MS0 run on tetragonal Y2Ag2Sn in P4/mbm, No. 127 finished: DOS near E_F (about ±0.2 eV) = 0.548 states/eV per atom
vdW-DF2 run on orthorhombic MgZn3O4 in Cmcm, No. 63, (010)-oriented surface, 7.8 Å film finished: theoretical lowest direct band-gap energy E_dir = 0.500 eV; vs observed: MgZn3O4 (alloy, P63mc): band gap = 3.83 eV (film, optical absorption)
r2SCAN run on auricupride (AuCu3), copper-site vanadium, 1 in 24 finished: DOS near E_F (about ±0.4 eV) = 0.345 states/eV per atom, spin polarisation near the Fermi level = 12.93 %, maximum local spin moment = 2.351 μ_B
r2SCAN+rVV10 run on monoclinic Y5S7 in C2/m, No. 12, neutral yttrium vacancy (site 3 of 3), 36-atom cell, S-rich finished: ΔE_f = -2.01 eV
r2SCAN run on trigonal nickel diselenide in P-3m1, No. 164, 2D slab, 3 layers finished: DOS near E_F (about ±0.2 eV) = 0.479 states/eV per atom
r2SCAN+D4+SOC run on orthorhombic InTeS in Cmcm, No. 63, tellurium-site bismuth, 1 in 12 finished: DOS near E_F (about ±0.4 eV) = 0.184 states/eV per atom
r2SCAN+rVV10 run on tetragonal Fr2AgAuCl6 in I4/mmm, No. 139, (100)-oriented surface, 10.9 Å film finished: electron affinity χ = 5.05 eV
r2SCAN run on SnSi3Ge4C8 in Fmm2 finished: E_f = 0.15 eV per atom
optB88-vdW run on Y5Ga2Ge2 in Cm (remark: doubtful: it includes the strain energy of another functional's geometry) finished: mixing enthalpy with respect to C2/m Y5Ga4 and C2/m Y5Ge4 = -18.58 meV per atom
EAM (force field) run on rhombohedral Pt3Au2 in R-3m, No. 166, (10-11)-oriented surface, 9.7 Å film finished: E_surf = 1.00 J m⁻²
LDA run on BaCa in P4/nmm, (100) surface, 14.0 Å film finished: DOS near E_F (about ±0.2 eV) = 1.438 states/eV per atom
HSE06 run on SrCF in C2/m, (010) surface, 4.1 Å film finished: theoretical E_gap = 4.63 eV
LDA run on Pt2BiSe3 in R-3m finished: DOS near E_F (about ±0.4 eV) = 0.443 states/eV per atom
HISS run on tetragonal TiRu3Al2 in P4/mmm, No. 123 finished: DOS near E_F (about ±0.2 eV) = 0.315 states/eV per atom
HSE06 run on hexagonal Ta4ZnGaC2 in P-6m2, No. 187, (11-20)-oriented surface, 4.6 Å film (remark: doubtful) finished: DOS near E_F (about ±0.2 eV) = 0.384 states/eV per atom
PBEsol run on hexagonal scandium arsenide in P6_3/mmc, No. 194, scandium-site tin, 1 in 16 finished: DOS near E_F (about ±0.4 eV) = 0.247 states/eV per atom
HSE06+D3(BJ) run on HfZrS3Te in P-3m1, neutral S-on-Hf antisite, 36-atom cell, from the pure elements (remark: doubtful: it includes the strain energy of another functional's geometry) finished: ΔE_f = 7.17 eV
r2SCAN+rVV10 run on rhombohedral GeAs2Te4 in R-3m, No. 166, germanium-site boron, 1 in 4 finished: substitution energy = 2.22 eV
PBEsol run on rhombohedral Mg3MoO6 in R3, No. 146, neutral magnesium vacancy (site 3 of 3), 70-atom cell finished: theoretical largest E_g near the Fermi energy = 2.494 eV, theoretical highest occupied to lowest unoccupied eigenvalue gap = 0.000 eV
HSE06 run on orthorhombic Nb5Au in Cmmm, No. 65 finished: DOS near E_F (about ±0.4 eV) = 0.725 states/eV per atom
SevenNet-l3i5+D3(BJ) (machine-learned potential) run on SnGe3Se8 in C2 (remark: doubtful: it relaxed to a cell whose proportions differ from the given one's by over 8%) finished: bulk modulus B = 18 GPa
MS-B86bl run on tetragonal Sr2Pd4Ga3Al in P-4m2, No. 115, neutral palladium on the gallium site (4-fold site), 40-atom cell, from the pure elements (remark: doubtful: it includes the strain energy of another functional's geometry) finished: ΔE_f = 0.50 eV
HSE06 run on Ca4Ru2CoIrSn8 in Cm finished: theoretical E_gap = 0.00 eV
HSE12s run on monoclinic FeIr2 in C2/m, No. 12, (001)-oriented surface, 12.1 Å film (remark: not the ground state) finished: magnetization M = 1.39 μB/atom